Computed values

C₅Si (P3m1, trigonal) by non-SCC DFTB+LJ (tight binding) -> electron band mass 0.57 m0
Ir (P6₃/mmc, hexagonal) by PW91 -> average DOS within approximately ±0.2 eV of the Fermi level 1.081 states/eV per atom, average electron speed at the Fermi level 5.400 10⁵ m/s
ordered NbS₀.₅Se₁.₅ (P3m1, trigonal) by vdW-DF-C09 (remark: doubtful: it includes the strain energy of another functional's geometry) -> ΔHf -1.01 eV atom⁻¹
ordered LuSc₀.₅In₀.₅N₂ (I4̄m2, tetragonal), ε_biax = -1.5% in the (110) plane by MACE-MPA-0 (machine-learned potential) -> volume per atom 12.4 A^3/atom
In2GaAlO6 (Cm), +2% biaxial strain in the (001) plane by DFT-PBE -> strain energy 5.067 meV atom⁻¹, average in-plane stress (tensile positive) 3.452 GPa
Ti₈C₅ (R3̄m, rhombohedral), (112̄0) biaxial strain, ε∥ = +1%, ε⊥ = 0 by DFT-PBEsol -> mean nearest-neighbour (NN) spacing 2.104 Å, minimum first-shell coordination distance d_min of C 2.092 Å, maximum first-shell bond length around carbon 2.169 Å
Na₂KSbCl₆ (P4/m, tetragonal) by PET-MAD-S 1.6 (machine-learned potential) -> ΔHf -1.54 eV atom⁻¹
CaMgCl4 (C2/m), C2/m order with 50% unlike pairs by SevenNet-0 (machine-learned potential) (remark: doubtful: it includes the strain energy of another functional's geometry) -> ΔHf -2.17 eV atom⁻¹
V₂O₅, free-standing 2D crystal, εxx = +3%, other strain components zero, x ∥ shortest lattice vector by DFT-PBE -> electron affinity 6.66 eV
Hf2GeSiO8 (I-4) by SevenNet-l3i5+D3(BJ) (machine-learned potential) (remark: without LO-TO splitting) -> maximum zone-center phonon frequency (no LO-TO splitting) 829 cm-1
Co₃Mn (Pm3̄m, cubic) by DFT (LDA) (remark: doubtful) -> magnetic moment per atom 0.03 μ_B/atom [lab value: Co0.75Mn0.25 (alloy, Fm-3m): saturation moment per atom 0.5 μB (magnetisation)]
K4AgAuSbAs (Cm), +1.5% biaxial strain in the (001) plane by PET-OMAD-S (machine-learned potential) -> strain energy 1.478 meV atom⁻¹, average in-plane stress (tensile positive) 0.510 GPa
rock-salt InN, at a pressure of 10 GPa by revPBE -> volume per atom 12.4 A^3/atom [lab value: InN (P63mc) at ambient pressure: volume 15.39 Å³/atom (diffraction)]
ordered Ta₀.₅Nb₀.₅N (P6̄m2, hexagonal) by DFT-PBE -> lowest optical phonon frequency at Γ (imaginary shown as negative) 141.4 cm-1
Sn₂AuPd (P3̄m1, trigonal), uniaxially strained by +1% along [0001] by DFT-PBEsol -> lattice constant a 4.145 Å, lattice constant c 5.645 Å, crystallographic density Dx 10.69 g cm⁻³, mean nearest-neighbour (NN) spacing 2.759 Å, minimum first-shell coordination distance d_min of Pd 2.738 Å, maximum first-shell bond length around palladium 2.823 Å
Al₄GeO₈ (C2/m, monoclinic) by DFT-PBEsol -> electron band mass 0.41 m0